Compound	Space group	System	Method	Volume [Å³ per atom]	expt.
AuPtCa₂P₂	#38	-	r²SCAN	20.4	-
Naples yellow	#12	-	r²SCAN	18.4	Pb2Sb2O7 (Fd-3m): volume 12.78 Å³/atom (diffraction)
NiFe₃PdCr	#160	-	PET-OMat-S (machine-learned potential)	12.5	-
Ga₂Al₃As₅	#160	-	GGA-PBEsol	22.8	-
Ga₃Co₂Nb₃	#189	-	PET-OMat-S (machine-learned potential)	15.4	-
BiHAt₂	#194	-	rev-vdW-DF2	31.1	-
Hf₂S₃Se	#164	-	MACE-MPA-0+D3(BJ) (machine-learned potential)	22.1	-
ZnAg₂SiSTe₃	#8	-	r²SCAN	27.4	-
Co₂CaSi₂	#139	(001) in-plane biaxial strain of -1.2%	BEEF-vdW	14.8	-
Al₂InBN₄	#111	5 GPa	SCAN	10.0	-
Nb₃Ta₄	#191	(0001) in-plane biaxial strain of -3.6%	r²SCAN-L	17.8	-
Cd₂HgTe₃	#31	-	r²SCAN	35.3	-
CuKCl₂	#122	(001) in-plane biaxial strain of +0.75%	r²SCAN+D4	23.6	-
CoSrO₆Cl	#149	-	PBEsol+U	11.7	-
gamma-CuBr	F-43m	at 0.5 GPa	GFN1-xTB (tight binding)	24.3	CuBr (F-43m) at ambient pressure: volume 23.03 Å³/atom (diffraction)
Ge₅Sn	#164	-	GGA-PBEsol	24.7	-